First-principles data

LiSi [No. 227] | r²SCAN | density of states within about 0.2 eV of the Fermi level 0.386 states/eV per atom
GaAl3O6 [Cm], +1% biaxial strain in the (100) plane | PET-MAD-S 1.6 (machine-learned potential) | energy relative to the unstrained cell 1.663 meV/atom | mean in-plane stress, positive in tension 2.837 GPa
SrPd$_2$As$_2$ [No. 129] | MACE-MPA-0 (machine-learned potential) | volume 20.4 Å³/atom
α-quartz SiO$_2$ [No. 154] | HSE06@PBE | computed band gap 7.44 eV; vs measured: band gap 8.6 eV (XPS valence edge plus core-level electron energy loss onset)
MgCu$_2$ [No. 227], -2.25% biaxial strain in the (111) plane, other dimensions held | GGA-PBE | density of states within about 0.2 eV of the Fermi level 0.407 states/eV per atom
SnMoS$_4$ [No. 187], +2% biaxial strain in the (0001) plane | PBE+D3(BJ) | lattice constant a 3.434 Å | lattice constant c 11.78 Å | density 4.732 g/cm³ | mean distance to the nearest neighbour 2.521 Å | shortest distance from Mo to its first shell of neighbours 2.474 Å | longest distance from Mo to its first shell of neighbours 2.474 Å
InAlNAs [No. 160], on the lattice of InGaNAs | MS2 (remark: doubtful) | mean Fermi velocity 4.151 10⁵ m/s
rock-salt PbSe, -1.6% uniaxial strain along [110] | GGA-PBEsol | energy relative to the unstrained cell 1.322 meV/atom | uniaxial stress, positive in tension -0.878 GPa
AuCuSn$_2$ [No. 164] | TPSS (remark: doubtful: it includes the strain energy of another functional's geometry) | energy of formation -0.10 eV/atom
KCrF3 [Pm-3m], at 6 GPa | GGA-PBEsol | lattice constant a 4.033 Å | density 3.748 g/cm³ | mean distance to the nearest neighbour 2.184 Å | shortest distance from F to its first shell of neighbours 2.017 Å | longest distance from F to its first shell of neighbours 2.017 Å | change in volume -6.402 %
Be$_5$Fe$_2$Al$_4$ [No. 12], +2.4% biaxial strain in the (001) plane | GGA-PBE | volume 11.7 Å³/atom
HfSiC$_2$ [No. 156], -3% biaxial strain in the (0001) plane | WC | mean electron mass 0.95 m_e